{"formula": "NbWMo2Si8", "sg": "P4/mmm", "xc": "r2SCAN+SOC", "enthalpy of formation [eV atom⁻¹]": -0.41}
{"formula": "strontia", "sg": "P6_3/mmc, No. 194", "case": "initial symmetry P63/mmc", "xc": "AFQMC", "cohesive energy Ec [eV atom⁻¹]": 5.104, "observed": "SrO (Fm-3m): cohesive energy = 1002 kJ/mol (atomization energy of the solid, per formula unit)"}
{"formula": "Mg2BeHgS4", "sg": "R3m", "xc": "PET-OMat-S (machine-learned potential)", "incompressibility [GPa]": 58}
{"formula": "Sr4SbBiO", "sg": "I4mm, No. 107", "xc": "DFT (LDA)", "remark": "doubtful: it includes the strain energy of another functional's geometry", "enthalpy of formation [eV atom⁻¹]": -1.67}
{"formula": "Cs3H2F", "sg": "Immm, No. 71", "xc": "DFT (PBEsol)", "volume [A^3/atom]": 28.8}
{"formula": "Au2AgZn", "sg": "P4/mmm", "xc": "PET-MAD-S 1.6 (machine-learned potential)", "lowest ω_opt(Γ) (< 0 if imaginary) [cm-1]": 56.05}
{"formula": "Ga3PAs2", "sg": "I-4m2, No. 119", "case": "biaxially strained by -1.2% in the (001) plane", "xc": "DFT (PBEsol)", "volume [A^3/atom]": 21.5}
{"formula": "Mn6N", "sg": "P-31m, No. 162", "case": "biaxially strained by -1.6% in the (0001) plane", "xc": "SevenNet-l3i5 (machine-learned potential)", "lowest ω_opt(Γ) (< 0 if imaginary) [cm-1]": 74.71}
{"formula": "NiPtFe", "sg": "I4mm, No. 107", "case": "biaxially strained by +2.4% in the (110) plane", "xc": "PET-OMat-S (machine-learned potential)", "remark": "without LO-TO splitting", "highest Γ-point phonon frequency [cm-1]": 254}
{"formula": "NiAs-type barium monoxide", "sg": "P6_3/mmc, No. 194", "case": "-1.2% strain applied along the [1-100] axis", "xc": "DFT (r2SCAN)", "lowest ω_opt(Γ) (< 0 if imaginary) [cm-1]": 79.66, "average high-frequency dielectric constant": 4.186, "directionally averaged long-wavelength refractive index": 2.046, "observed": "unstrained BaO (Fm-3m): electronic permittivity = 3.83; unstrained BaO (rock-salt, Fm-3m): refractive index = 1.98 (at 589 nm)"}
{"formula": "Cs2Sb2STe2Se", "sg": "P1, No. 1", "xc": "optB86b-vdW", "electron effective mass [m_0]": 0.74}
{"formula": "AlZnCuTi", "sg": "Pmmm, No. 47", "xc": "DFT (PBEsol)", "near-Fermi-level density of states (DOS, window half-width ≈ 0.2 eV) [states/eV per atom]": 0.684, "average Fermi velocity [10⁵ m/s]": 3.631}
{"formula": "Ti4Ta4SeS3", "sg": "I4mm", "xc": "rVV10", "near-Fermi-level density of states (DOS, window half-width ≈ 0.4 eV) [states/eV per atom]": 0.596, "Voigt–Reuss–Hill shear modulus [GPa]": 51.00, "Hill-averaged Young's modulus [GPa]": 124.3, "highest Gamma-point phonon wavenumber of the calculated cell [cm-1]": 337.2, "formation energy referenced to the P4/nmm phases of TiTaSe and TiTaS [meV atom⁻¹]": 2.167, "Poisson's ratio (Hill)": 0.218}
{"formula": "bcc SF6", "sg": "Im-3m", "case": "at 8 GPa", "xc": "HSE06+D3", "calculated Eg [eV]": 9.61}
{"formula": "bismuth antimonate", "sg": "Cm, No. 8", "xc": "DFT (PBEsol)", "remark": "without LO-TO splitting", "highest Γ-point phonon frequency [cm-1]": 731, "observed": "BiSbO4 (C2/c): highest zone-centre phonon = 783 cm⁻¹ (powder, Raman)"}
{"formula": "AgCoBa2C", "sg": "P4/mmm, No. 123", "case": "at a pressure of 1.5 GPa", "xc": "DFT (r2SCAN)", "unit-cell edge length a [Å]": 5.798, "lattice parameter c [Å]": 3.612, "mass per unit volume [g/cc]": 6.202, "mean NN distance [Å]": 2.565, "minimum distance from Co to its nearest neighbors [Å]": 1.806, "maximum distance from Co to its first-shell neighbors [Å]": 1.806}